Relaxed structures from a DFT study of Ru on Sb's site in Sb2Se3 (Pnma)

They can include metastable forms and reference structures, such as a clean host or a free molecule. Learned potentials proposed many of the starting structures, and made any amorphous part.

A periodic cell (RuSb23Se36, charge -1), relaxed in r2SCAN+rVV10 with forces of up to 0.13 eV/Å left:
60
Lattice="0 0 -11.609 0 -11.9659 0 -12.0115 0 0" pbc="T T T"
Se -1.245 -10.941 -11.565
Sb -4.326 -8.965 -11.17
Se -10.411 -5.051 -11.151
Sb -4.327 -4.962 -11.205
Sb -4.31 -0.955 -11.162
Se -10.533 -9.032 -10.882
Se -10.528 -0.935 -10.931
Se -6.694 -4.985 -10.151
Se -6.712 -8.965 -10.117
Se -6.702 -0.998 -10.132
Ru -11.498 -10.979 -9.636
Sb -11.711 -6.999 -9.553
Sb -11.699 -2.941 -9.578
Se -3.507 -6.975 -9.39
Se -3.5 -2.974 -9.393
Se -3.596 -10.947 -9.339
Se -9.465 -10.985 -8.251
Se -9.509 -6.873 -8.097
Se -9.503 -3.121 -8.132
Se -0.44 -0.737 -7.978
Se -0.434 -9.256 -7.922
Sb -5.767 -10.937 -7.787
Sb -5.67 -6.95 -7.788
Sb -5.665 -2.947 -7.78
Se -0.75 -4.957 -7.116
Sb -10.231 -9.078 -6.467
Se -4.472 -4.942 -6.453
Sb -10.223 -0.939 -6.5
Se -4.536 -8.95 -6.43
Se -4.518 -0.943 -6.432
Sb -10.329 -5.009 -6.159
Se -7.626 -11.01 -5.179
Se -7.575 -6.996 -5.203
Sb -1.766 -6.972 -5.202
Se -7.559 -3.03 -5.212
Sb -1.834 -10.961 -5.098
Sb -1.746 -3.011 -5.143
Se -11.324 -11.002 -4.553
Se -11.339 -7.112 -4.411
Se -11.341 -2.891 -4.309
Sb -6.342 -5.013 -3.855
Sb -6.433 -8.998 -3.839
Sb -6.411 -1.026 -3.849
Se -2.472 -5.009 -3.502
Se -2.468 -9.077 -3.36
Se -2.491 -0.855 -3.313
Se -8.62 -8.976 -2.273
Se -8.537 -4.987 -2.311
Se -8.597 -1.007 -2.275
Sb -0.047 -5.008 -1.789
Sb -0.156 -0.931 -1.665
Sb -0.133 -9.033 -1.573
Se -5.448 -10.967 -1.508
Se -5.404 -6.987 -1.537
Se -5.411 -2.983 -1.526
Se -1.507 -6.961 -0.664
Se -1.482 -3.006 -0.711
Sb -7.824 -6.97 -0.474
Sb -7.826 -3.01 -0.472
Sb -7.825 -10.986 -0.45

A periodic cell (RuSb23Se36, charge +1), relaxed in r2SCAN+rVV10 with forces of up to 0.13 eV/Å left:
60
Lattice="0 0 -11.609 0 -11.9659 0 -12.0115 0 0" pbc="T T T"
Sb -4.323 -8.961 -11.174
Sb -4.316 -4.97 -11.167
Sb -4.303 -0.977 -11.169
Se -10.448 -5.046 -11.082
Se -10.494 -8.983 -10.917
Se -10.56 -0.981 -10.927
Se -6.692 -8.952 -10.109
Se -6.684 -4.984 -10.123
Se -6.678 -0.998 -10.122
Ru -11.49 -10.918 -9.777
Sb -11.788 -2.947 -9.565
Sb -11.667 -6.966 -9.548
Se -3.546 -10.95 -9.373
Se -3.485 -6.972 -9.376
Se -3.487 -2.983 -9.384
Se -9.428 -10.982 -8.328
Se -9.491 -6.857 -8.059
Se -9.552 -3.114 -8.145
Se -0.401 -9.353 -8.016
Se -0.479 -0.683 -8.048
Sb -5.685 -10.94 -7.752
Sb -5.635 -6.954 -7.771
Sb -5.639 -2.941 -7.749
Se -0.767 -4.918 -7.149
Sb -10.257 -0.916 -6.607
Sb -10.218 -9.093 -6.484
Se -4.48 -8.948 -6.412
Se -4.471 -4.937 -6.413
Se -4.455 -0.946 -6.408
Sb -10.35 -4.991 -6.154
Se -7.641 -11.001 -5.199
Se -7.593 -7.002 -5.202
Sb -1.763 -3.106 -5.16
Se -7.595 -3.006 -5.23
Sb -1.801 -7.034 -5.145
Sb -1.86 -10.957 -5.034
Se -11.353 -10.99 -4.494
Se -11.331 -7.137 -4.464
Se -11.376 -2.885 -4.257
Sb -6.411 -4.997 -3.859
Sb -6.468 -8.995 -3.817
Sb -6.464 -1.018 -3.834
Se -2.456 -5.075 -3.469
Se -2.502 -9.041 -3.3
Se -2.525 -0.831 -3.255
Se -8.582 -4.97 -2.281
Se -8.628 -8.977 -2.236
Se -8.616 -0.995 -2.235
Sb -0.036 -5.014 -1.77
Sb -0.208 -0.999 -1.813
Sb -0.185 -8.97 -1.611
Se -5.4 -6.981 -1.558
Se -5.435 -10.964 -1.507
Se -5.407 -2.982 -1.529
Se -1.494 -3.044 -0.734
Se -1.488 -6.927 -0.563
Sb -7.779 -6.954 -0.469
Sb -7.791 -10.98 -0.421
Sb -7.785 -2.994 -0.442
Se -1.186 -10.916 -0.013

A periodic cell (RuSb23Se36, charge +1, atomic moments summing to 1.7 μB), relaxed in r2SCAN+rVV10 with forces of up to 0.15 eV/Å left:
60
Lattice="0 0 -11.609 0 -11.9659 0 -12.0115 0 0" pbc="T T T"
Sb -4.322 -8.97 -11.169
Sb -4.317 -4.974 -11.175
Sb -4.315 -0.977 -11.166
Se -10.448 -5.019 -11.057
Se -10.505 -9.05 -10.87
Se -10.551 -0.96 -10.896
Se -6.695 -8.962 -10.12
Se -6.687 -4.988 -10.135
Se -6.692 -1.005 -10.128
Ru -11.553 -10.98 -9.622
Sb -11.75 -2.975 -9.59
Sb -11.672 -7.019 -9.53
Se -3.563 -10.956 -9.355
Se -3.489 -6.978 -9.383
Se -3.487 -2.984 -9.386
Se -9.468 -10.975 -8.294
Se -9.476 -6.889 -8.088
Se -9.529 -3.08 -8.134
Se -0.542 -0.726 -7.969
Se -0.462 -9.272 -7.917
Sb -5.705 -10.94 -7.759
Sb -5.645 -6.956 -7.772
Sb -5.646 -2.95 -7.765
Se -0.73 -4.971 -7.187
Sb -10.236 -9.068 -6.454
Sb -10.318 -0.943 -6.543
Se -4.498 -8.953 -6.405
Se -4.473 -4.944 -6.421
Se -4.486 -0.95 -6.408
Sb -10.315 -4.998 -6.198
Se -7.646 -11.016 -5.206
Se -7.589 -7.012 -5.214
Sb -1.764 -6.974 -5.179
Se -7.587 -3.014 -5.228
Sb -1.763 -3.019 -5.173
Sb -1.85 -10.947 -5.076
Se -11.339 -10.991 -4.529
Se -11.315 -7.103 -4.417
Se -11.329 -2.854 -4.377
Sb -6.402 -5.008 -3.864
Sb -6.457 -9.011 -3.842
Sb -6.442 -1.023 -3.843
Se -2.421 -4.995 -3.495
Se -2.447 -9.05 -3.319
Se -2.487 -0.872 -3.314
Se -8.628 -8.983 -2.259
Se -8.576 -4.984 -2.292
Se -8.617 -1.005 -2.259
Sb -0.027 -4.988 -1.759
Sb -0.162 -0.972 -1.738
Sb -0.128 -8.989 -1.642
Se -5.437 -10.971 -1.513
Se -5.409 -6.987 -1.547
Se -5.412 -2.987 -1.535
Se -1.487 -3.01 -0.7
Se -1.474 -6.936 -0.643
Sb -7.787 -6.973 -0.477
Sb -7.795 -3.004 -0.461
Sb -7.803 -10.987 -0.45
Se -1.202 -10.929 -0.048

A periodic cell (RuSb23Se36, charge +3, atomic moments summing to 1.6 μB), relaxed in r2SCAN+rVV10 with forces of up to 0.16 eV/Å left:
60
Lattice="0 0 -11.609 0 -11.9659 0 -12.0115 0 0" pbc="T T T"
Sb -4.18 -8.905 -11.243
Sb -4.189 -4.953 -11.211
Sb -4.09 -0.998 -11.205
Se -10.512 -5.199 -10.992
Se -11.528 -9.703 -10.739
Se -11.828 -0.824 -10.529
Se -6.484 -8.992 -10.05
Se -6.552 -4.955 -10.091
Se -6.427 -0.922 -10.08
Sb -0.132 -7.051 -9.916
Sb -0.07 -3.273 -9.661
Se -3.051 -10.944 -9.389
Se -3.404 -6.949 -9.376
Se -3.357 -2.961 -9.381
Ru -0.298 -11.121 -8.846
Se -9.658 -7.093 -8.27
Se -9.681 -2.976 -8.295
Se -9.893 -11.042 -8.209
Sb -5.268 -10.935 -7.798
Sb -5.579 -6.962 -7.795
Sb -5.531 -2.917 -7.78
Se -0.686 -9.147 -7.305
Se -0.748 -4.888 -7.185
Se -0.675 -0.91 -7.168
Sb -10.214 -5.093 -6.551
Sb -10.204 -8.977 -6.407
Se -4.43 -4.941 -6.411
Sb -10.164 -1.086 -6.392
Se -4.388 -8.876 -6.332
Se -4.341 -1 -6.314
Sb -1.799 -6.877 -5.369
Se -7.522 -10.991 -5.331
Sb -1.748 -10.958 -5.213
Se -7.557 -6.98 -5.219
Se -7.549 -3.03 -5.242
Sb -1.773 -3.068 -5.105
Se -11.321 -6.94 -4.565
Se -11.307 -10.929 -4.24
Se -11.317 -2.91 -4.211
Sb -6.418 -9.014 -3.888
Sb -6.339 -4.998 -3.923
Sb -6.412 -0.999 -3.906
Se -2.416 -8.887 -3.486
Se -2.422 -5.049 -3.438
Se -2.416 -0.887 -3.285
Sb -0.022 -8.783 -2.449
Sb -0.002 -1.019 -2.26
Se -8.537 -8.963 -2.196
Se -8.442 -4.95 -2.173
Se -8.532 -0.979 -2.204
Sb -0.04 -5.002 -1.852
Se -5.333 -10.943 -1.509
Se -5.292 -6.973 -1.467
Se -5.273 -2.932 -1.461
Se -1.122 -10.483 -0.713
Se -1.472 -6.917 -0.716
Se -1.32 -3.034 -0.733
Sb -7.681 -10.959 -0.423
Sb -7.673 -6.944 -0.397
Sb -7.643 -2.959 -0.395

A periodic cell (RuSb23Se36, charge -3), relaxed in r2SCAN+rVV10 with forces of up to 0.12 eV/Å left:
60
Lattice="0 0 -11.609 0 -11.9659 0 -12.0115 0 0" pbc="T T T"
Se -1.203 -10.958 -11.592
Se -10.368 -4.978 -11.248
Sb -4.335 -4.982 -11.205
Sb -4.277 -8.942 -11.14
Sb -4.276 -0.979 -11.126
Se -10.451 -8.909 -10.975
Se -10.441 -0.94 -10.997
Se -6.709 -8.995 -10.083
Se -6.709 -4.994 -10.148
Se -6.68 -1.03 -10.117
Ru -11.413 -10.929 -9.76
Sb -11.704 -6.901 -9.714
Sb -11.641 -2.98 -9.689
Se -3.499 -3.006 -9.37
Se -3.599 -10.959 -9.312
Se -3.559 -6.984 -9.343
Se -9.466 -11.003 -8.267
Se -0.519 -0.61 -8.319
Se -0.404 -9.22 -8.081
Se -9.464 -6.848 -8.115
Se -9.523 -3.088 -8.106
Sb -5.805 -10.957 -7.808
Sb -5.738 -6.955 -7.77
Sb -5.66 -2.965 -7.736
Se -0.688 -4.802 -7.057
Sb -10.22 -9.11 -6.607
Se -4.455 -4.978 -6.451
Se -4.578 -8.961 -6.445
Sb -10.734 -1.095 -6.414
Se -4.492 -0.96 -6.433
Sb -10.237 -5.072 -6.229
Sb -1.237 -2.568 -5.36
Se -7.621 -11.042 -5.172
Sb -1.8 -6.79 -5.212
Se -7.494 -3.055 -5.184
Se -7.557 -7.018 -5.142
Sb -1.885 -10.831 -5.037
Se -11.378 -10.94 -4.566
Se -11.37 -7.074 -4.421
Sb -6.408 -9.054 -3.835
Sb -6.279 -5.04 -3.801
Se -11.251 -3.142 -3.793
Sb -6.35 -1.037 -3.845
Se -2.564 -4.987 -3.503
Se -2.529 -8.943 -3.335
Se -2.451 -0.746 -3.318
Se -8.588 -9.009 -2.256
Se -8.492 -5.026 -2.298
Se -8.539 -1.018 -2.283
Sb -0.296 -4.967 -2.063
Sb -0.14 -0.914 -1.694
Sb -0.233 -8.995 -1.582
Se -5.403 -10.986 -1.491
Se -5.389 -7.005 -1.496
Se -5.383 -3.005 -1.507
Se -1.5 -2.929 -0.696
Sb -7.835 -3.056 -0.472
Sb -7.785 -11.021 -0.438
Se -1.606 -7.182 -0.369
Sb -7.836 -7.021 -0.434

A periodic cell (RuSb23Se36, charge -2, atomic moments summing to 0.5 μB), relaxed in r2SCAN+rVV10:
60
Lattice="0 0 -11.609 0 -11.9659 0 -12.0115 0 0" pbc="T T T"
Se -1.321 -10.992 -11.452
Sb -4.334 -8.953 -11.16
Sb -4.242 -4.946 -11.202
Sb -4.324 -0.922 -11.162
Se -10.417 -5.053 -11.137
Se -10.542 -9.108 -10.86
Se -10.522 -0.904 -10.889
Se -6.722 -8.946 -10.106
Se -6.667 -4.962 -10.143
Se -6.714 -0.971 -10.122
Ru -11.516 -10.994 -9.556
Sb -11.742 -7.003 -9.581
Sb -11.72 -2.96 -9.587
Se -3.518 -6.962 -9.369
Se -3.491 -2.946 -9.378
Se -3.628 -10.929 -9.308
Se -9.459 -10.992 -8.224
Se -9.517 -6.885 -8.131
Se -9.512 -3.129 -8.15
Se -0.434 -9.251 -7.896
Se -0.428 -0.781 -7.917
Sb -5.818 -10.915 -7.78
Sb -5.713 -6.919 -7.827
Sb -5.684 -2.935 -7.82
Se -0.761 -4.948 -7.158
Sb -10.217 -9.068 -6.455
Se -4.51 -4.926 -6.463
Se -4.589 -8.927 -6.432
Sb -10.209 -0.954 -6.449
Se -4.557 -0.921 -6.429
Sb -10.349 -5.024 -6.195
Sb -1.825 -10.967 -5.155
Se -7.595 -6.978 -5.181
Sb -1.783 -6.985 -5.19
Se -7.579 -3.015 -5.195
Se -7.631 -10.99 -5.149
Sb -1.743 -2.999 -5.148
Se -11.3 -10.999 -4.611
Se -11.348 -7.134 -4.446
Se -11.329 -2.878 -4.363
Sb -6.339 -4.998 -3.864
Sb -6.395 -1.016 -3.857
Sb -6.416 -8.975 -3.838
Se -2.488 -5.001 -3.517
Se -2.442 -9.089 -3.401
Se -2.44 -0.83 -3.334
Se -8.616 -8.944 -2.265
Se -8.522 -4.963 -2.29
Se -8.594 -0.989 -2.265
Sb -0.128 -5.008 -1.695
Sb -0.067 -0.761 -1.603
Se -5.456 -10.944 -1.492
Sb -0.065 -9.26 -1.506
Se -5.385 -6.96 -1.516
Se -5.397 -2.958 -1.504
Se -1.499 -2.991 -0.695
Se -1.527 -6.948 -0.614
Sb -7.871 -10.951 -0.469
Sb -7.808 -6.919 -0.457
Sb -7.804 -2.991 -0.446

A periodic cell (RuSb23Se36, atomic moments summing to 0.9 μB), relaxed in r2SCAN+rVV10 with forces of up to 0.14 eV/Å left:
60
Lattice="0 0 -11.609 0 -11.9659 0 -12.0115 0 0" pbc="T T T"
Se -1.227 -10.949 -11.597
Sb -4.331 -8.966 -11.169
Sb -4.325 -4.966 -11.189
Sb -4.316 -0.963 -11.164
Se -10.447 -5.052 -11.085
Se -10.519 -9.039 -10.868
Se -10.529 -0.966 -10.917
Se -6.708 -8.961 -10.119
Se -6.693 -4.984 -10.145
Se -6.7 -1.001 -10.131
Ru -11.518 -10.979 -9.66
Sb -11.705 -7.009 -9.524
Sb -11.717 -2.947 -9.544
Se -3.505 -6.975 -9.386
Se -3.498 -2.976 -9.391
Se -3.582 -10.951 -9.348
Se -9.448 -10.996 -8.276
Se -9.504 -6.891 -8.089
Se -9.508 -3.113 -8.128
Se -0.465 -0.731 -7.952
Se -0.439 -9.304 -7.925
Sb -5.741 -10.935 -7.773
Sb -5.661 -6.948 -7.78
Sb -5.657 -2.946 -7.773
Se -0.733 -4.958 -7.168
Sb -10.225 -9.104 -6.463
Sb -10.228 -0.937 -6.511
Se -4.52 -8.947 -6.42
Se -4.474 -4.941 -6.437
Se -4.502 -0.943 -6.422
Sb -10.328 -5.022 -6.161
Se -7.631 -11.007 -5.191
Se -7.59 -6.999 -5.208
Sb -1.78 -6.991 -5.181
Se -7.575 -3.021 -5.219
Sb -1.844 -10.96 -5.078
Sb -1.748 -3.032 -5.142
Se -11.333 -11 -4.535
Se -11.335 -7.129 -4.442
Se -11.342 -2.898 -4.316
Sb -6.376 -5.008 -3.862
Sb -6.45 -8.997 -3.835
Sb -6.425 -1.023 -3.847
Se -2.454 -5.024 -3.491
Se -2.472 -9.061 -3.339
Se -2.489 -0.867 -3.306
Se -8.629 -8.976 -2.264
Se -8.563 -4.984 -2.303
Se -8.607 -1.003 -2.268
Sb -0.036 -5.008 -1.757
Sb -0.16 -0.973 -1.696
Sb -0.147 -9.014 -1.576
Se -5.444 -10.965 -1.515
Se -5.412 -6.986 -1.539
Se -5.413 -2.982 -1.53
Se -1.492 -3.022 -0.708
Se -1.504 -6.951 -0.634
Sb -7.814 -10.98 -0.453
Sb -7.807 -6.961 -0.473
Sb -7.808 -3.003 -0.468

A periodic cell (RuSb23Se36, charge +2, atomic moments summing to 0.8 μB), relaxed in r2SCAN+rVV10 with forces of up to 0.12 eV/Å left:
60
Lattice="0 0 -11.609 0 -11.9659 0 -12.0115 0 0" pbc="T T T"
Sb -4.196 -8.907 -11.225
Sb -4.201 -4.954 -11.193
Sb -4.113 -0.996 -11.187
Se -10.496 -5.215 -11.04
Se -11.517 -9.654 -10.71
Se -11.782 -0.826 -10.533
Se -6.573 -4.956 -10.083
Se -6.453 -0.924 -10.073
Se -6.501 -8.997 -10.039
Sb -0.165 -7.013 -9.928
Sb -0.097 -3.289 -9.731
Se -3.055 -10.948 -9.391
Se -3.424 -6.948 -9.356
Se -3.377 -2.96 -9.362
Ru -0.221 -11.125 -8.892
Se -9.637 -7.082 -8.277
Se -9.671 -2.999 -8.327
Se -9.866 -11.055 -8.224
Sb -5.26 -10.933 -7.791
Sb -5.598 -6.959 -7.785
Sb -5.549 -2.917 -7.755
Se -0.67 -9.138 -7.288
Se -0.741 -4.858 -7.152
Se -0.636 -0.898 -7.15
Sb -10.202 -5.097 -6.568
Sb -10.204 -8.973 -6.42
Se -4.433 -4.938 -6.41
Sb -10.127 -1.12 -6.443
Se -4.386 -8.87 -6.327
Se -4.337 -1.002 -6.306
Sb -1.771 -6.896 -5.395
Se -7.524 -10.991 -5.302
Sb -1.74 -10.967 -5.295
Se -7.551 -6.979 -5.195
Se -7.548 -3.042 -5.217
Sb -1.747 -3.074 -5.122
Se -11.293 -6.947 -4.592
Se -11.33 -10.909 -4.223
Se -11.307 -2.905 -4.193
Sb -6.413 -9.014 -3.865
Sb -6.322 -5.002 -3.895
Sb -6.411 -1.002 -3.89
Se -2.387 -8.87 -3.51
Se -2.42 -5.063 -3.463
Se -2.406 -0.897 -3.306
Sb -0.02 -8.796 -2.464
Sb -0.021 -1.011 -2.273
Se -8.546 -8.966 -2.195
Se -8.443 -4.959 -2.167
Se -8.535 -0.978 -2.199
Sb -0.078 -5.016 -1.863
Se -5.359 -10.947 -1.495
Se -5.305 -6.973 -1.462
Se -5.298 -2.939 -1.459
Se -1.102 -10.449 -0.69
Se -1.509 -6.896 -0.691
Se -1.343 -3.05 -0.723
Sb -7.707 -10.955 -0.41
Sb -7.684 -6.942 -0.387
Sb -7.657 -2.967 -0.382

A periodic cell (RuSb23Se36, charge +2, atomic moments summing to 2.4 μB), relaxed in r2SCAN+rVV10 with forces of up to 0.10 eV/Å left:
60
Lattice="0 0 -11.609 0 -11.9659 0 -12.0115 0 0" pbc="T T T"
Sb -4.3 -8.936 -11.17
Sb -4.288 -0.958 -11.167
Sb -4.268 -4.949 -11.133
Se -10.546 -5.018 -10.993
Se -10.694 -9.271 -10.751
Se -10.809 -0.749 -10.776
Se -6.654 -8.946 -10.076
Se -6.652 -4.97 -10.088
Se -6.643 -0.985 -10.071
Sb -11.706 -7.054 -9.552
Sb -11.719 -2.971 -9.534
Se -3.456 -10.936 -9.384
Se -3.457 -6.961 -9.359
Se -3.451 -2.965 -9.362
Ru -11.326 -10.989 -9.155
Se -9.454 -7.011 -8.132
Se -9.465 -3.008 -8.138
Se -9.298 -10.986 -7.997
Sb -5.603 -10.917 -7.809
Sb -5.613 -6.949 -7.769
Sb -5.616 -2.929 -7.777
Se -0.409 -9.221 -7.62
Se -0.418 -0.762 -7.621
Se -0.609 -5.006 -7.396
Se -4.461 -8.934 -6.396
Se -4.506 -4.935 -6.379
Se -4.468 -0.936 -6.414
Sb -10.24 -5.038 -6.297
Sb -10.164 -8.92 -6.239
Sb -10.17 -1.134 -6.248
Sb -1.689 -10.955 -5.428
Sb -1.784 -6.933 -5.368
Sb -1.799 -3.067 -5.373
Se -7.591 -7.022 -5.183
Se -7.591 -2.98 -5.196
Se -7.566 -10.988 -5.143
Se -11.329 -7.016 -4.488
Se -11.35 -2.986 -4.473
Se -11.326 -10.983 -4.381
Sb -6.432 -8.995 -3.764
Sb -6.462 -5 -3.799
Sb -6.44 -1.009 -3.765
Se -2.504 -1.011 -3.655
Se -2.469 -8.952 -3.629
Se -2.417 -4.989 -3.602
Se -8.602 -8.976 -2.197
Se -8.608 -4.968 -2.204
Se -8.608 -0.989 -2.198
Sb -0.38 -0.958 -2.051
Sb -0.366 -9.045 -1.971
Sb -0.183 -4.992 -1.776
Se -5.426 -10.955 -1.48
Se -5.407 -6.955 -1.506
Se -5.399 -2.985 -1.485
Se -1.683 -10.991 -0.789
Se -1.551 -6.977 -0.673
Se -1.545 -2.988 -0.704
Sb -7.807 -10.975 -0.416
Sb -7.762 -6.965 -0.402
Sb -7.76 -3.002 -0.391

A periodic cell (RuSb23Se36, charge -5), relaxed in r2SCAN+rVV10 with forces of up to 0.12 eV/Å left:
60
Lattice="0 0 -11.609 0 -11.9659 0 -12.0115 0 0" pbc="T T T"
Se -1.354 -11.013 -11.452
Se -10.441 -5.003 -11.308
Sb -4.088 -4.857 -11.241
Sb -4.226 -8.838 -11.11
Sb -4.294 -0.861 -11.134
Se -10.466 -9.09 -10.962
Se -10.492 -0.945 -10.958
Se -6.706 -8.922 -10.056
Se -6.645 -4.955 -10.146
Se -6.694 -0.963 -10.107
Sb -11.841 -6.969 -9.793
Ru -11.493 -10.999 -9.655
Sb -11.734 -3.053 -9.746
Se -3.633 -10.911 -9.256
Se -3.582 -6.927 -9.282
Se -3.529 -2.934 -9.346
Se -9.492 -11.092 -8.223
Se -9.47 -6.904 -8.167
Se -9.563 -3.154 -8.191
Se -0.561 -0.712 -8.235
Se -0.435 -9.238 -8.057
Sb -5.826 -6.898 -7.856
Sb -5.872 -10.907 -7.797
Sb -5.731 -2.936 -7.774
Se -0.731 -4.811 -7.077
Sb -10.222 -9.158 -6.59
Se -4.53 -4.921 -6.478
Se -4.672 -8.92 -6.446
Sb -10.732 -1.229 -6.389
Se -4.565 -0.931 -6.436
Sb -10.276 -5.174 -6.314
Sb -1.835 -6.888 -5.225
Se -7.568 -3.018 -5.155
Sb -1.153 -2.647 -5.223
Se -7.638 -10.999 -5.136
Sb -1.981 -10.877 -5.101
Se -7.597 -6.965 -5.107
Se -11.416 -11.002 -4.734
Se -11.373 -7.184 -4.561
Sb -6.354 -1.008 -3.867
Sb -6.381 -8.988 -3.836
Sb -6.277 -5.002 -3.836
Se -11.249 -3.238 -3.619
Se -2.652 -5.121 -3.531
Se -2.502 -8.98 -3.41
Se -2.423 -0.699 -3.282
Se -8.567 -8.95 -2.255
Se -8.445 -4.973 -2.253
Se -8.537 -0.98 -2.26
Sb -0.429 -5.087 -1.915
Sb -11.991 -0.569 -1.658
Se -5.419 -10.923 -1.486
Sb -0.019 -9.41 -1.528
Se -5.349 -6.963 -1.5
Se -5.36 -2.947 -1.466
Se -1.691 -3.19 -0.649
Sb -7.845 -10.938 -0.486
Sb -7.743 -6.906 -0.378
Sb -7.783 -3.021 -0.406
Se -1.659 -7.21 -0.297

A periodic cell (RuSb23Se36, charge -4, atomic moments summing to 0.5 μB), relaxed in r2SCAN+rVV10 with forces of up to 0.16 eV/Å left:
60
Lattice="0 0 -11.609 0 -11.9659 0 -12.0115 0 0" pbc="T T T"
Se -1.286 -11.032 -11.54
Se -10.405 -5.032 -11.261
Sb -4.251 -4.897 -11.209
Sb -4.263 -8.877 -11.135
Sb -4.294 -0.887 -11.148
Se -10.469 -9.014 -10.979
Se -10.484 -1.006 -10.992
Se -6.71 -8.935 -10.071
Se -6.687 -4.95 -10.131
Se -6.695 -0.965 -10.118
Ru -11.463 -10.998 -9.731
Sb -11.765 -6.966 -9.734
Sb -11.701 -3.071 -9.716
Se -3.53 -2.943 -9.366
Se -3.612 -10.913 -9.297
Se -3.56 -6.93 -9.325
Se -0.549 -0.693 -8.298
Se -9.495 -11.076 -8.248
Se -0.44 -9.273 -8.073
Se -9.484 -6.923 -8.121
Se -9.555 -3.176 -8.133
Sb -5.827 -10.899 -7.804
Sb -5.765 -6.901 -7.804
Sb -5.7 -2.919 -7.75
Se -0.722 -4.852 -7.046
Sb -10.259 -9.204 -6.582
Se -4.49 -4.916 -6.461
Se -4.605 -8.919 -6.446
Sb -10.752 -1.217 -6.421
Se -4.527 -0.916 -6.434
Sb -10.262 -5.175 -6.256
Sb -1.191 -2.658 -5.326
Se -7.628 -10.986 -5.15
Sb -1.816 -6.85 -5.163
Se -7.543 -3.008 -5.167
Se -7.575 -6.968 -5.135
Sb -1.945 -10.896 -5.018
Se -11.412 -11.024 -4.601
Se -11.376 -7.159 -4.435
Sb -6.358 -0.995 -3.858
Sb -6.396 -8.992 -3.822
Sb -6.29 -4.996 -3.821
Se -11.257 -3.189 -3.698
Se -2.627 -5.053 -3.488
Se -2.533 -8.992 -3.327
Se -2.491 -0.784 -3.277
Se -8.575 -8.95 -2.254
Se -8.478 -4.972 -2.274
Se -8.542 -0.969 -2.267
Sb -0.358 -5.013 -1.988
Sb -0.13 -0.854 -1.694
Se -5.425 -10.927 -1.49
Sb -0.194 -9.173 -1.549
Se -5.37 -6.95 -1.497
Se -5.385 -2.95 -1.488
Se -1.56 -3.019 -0.672
Sb -7.838 -10.943 -0.445
Sb -7.798 -6.93 -0.413
Sb -7.819 -2.984 -0.441
Se -1.608 -7.253 -0.349

A periodic cell (RuSb23Se36, charge -1), relaxed in r2SCAN+rVV10 with forces of up to 0.30 eV/Å left:
60
Lattice="0 0 -11.609 0 -11.9659 0 -12.0115 0 0" pbc="T T T"
Sb -4.187 -9.009 -11.375
Sb -4.19 -0.945 -11.343
Sb -4.294 -4.969 -11.136
Se -10.462 -9.019 -10.96
Se -10.499 -5.025 -10.952
Se -10.482 -1.044 -10.949
Se -6.699 -9.194 -10.444
Se -6.694 -0.758 -10.416
Se -6.641 -4.994 -10.046
Sb -11.666 -11.003 -9.6
Sb -11.695 -7.029 -9.638
Sb -11.714 -3.02 -9.623
Se -3.457 -10.948 -9.47
Se -3.533 -7.058 -9.412
Se -3.556 -2.917 -9.392
Se -9.529 -6.994 -8.054
Se -9.539 -3.006 -8.051
Se -9.503 -10.978 -8.039
Sb -5.596 -10.948 -7.856
Sb -5.646 -6.997 -7.82
Sb -5.682 -2.957 -7.783
Se -0.647 -8.981 -7.271
Se -0.66 -4.989 -7.278
Se -0.647 -0.987 -7.278
Se -4.445 -8.966 -6.459
Se -4.554 -4.969 -6.471
Se -4.454 -0.957 -6.477
Sb -10.263 -8.98 -6.235
Sb -10.277 -5.003 -6.243
Sb -10.265 -1.018 -6.232
Sb -1.737 -10.95 -5.353
Sb -1.759 -2.97 -5.351
Sb -1.762 -6.969 -5.35
Se -7.534 -10.994 -5.153
Se -7.614 -7.079 -5.096
Se -7.606 -2.917 -5.115
Se -11.364 -10.969 -4.298
Se -11.382 -6.971 -4.318
Se -11.373 -3 -4.332
Sb -6.38 -9.023 -3.754
Sb -6.516 -5.001 -3.754
Sb -6.374 -0.985 -3.755
Se -2.477 -8.962 -3.531
Se -2.507 -4.968 -3.544
Se -2.475 -0.983 -3.531
Se -8.634 -4.958 -2.234
Se -8.395 -9.24 -1.993
Sb -0.285 -8.931 -1.992
Sb -0.322 -4.952 -1.968
Sb -0.291 -0.975 -1.973
Se -8.396 -0.745 -1.983
Se -5.356 -10.976 -1.468
Se -5.393 -6.931 -1.519
Se -5.39 -3.034 -1.497
Se -1.475 -10.926 -0.645
Se -1.522 -6.942 -0.644
Se -1.538 -2.947 -0.636
Ru -7.478 -10.975 -0.406
Sb -7.759 -7.085 -0.407
Sb -7.761 -2.896 -0.399
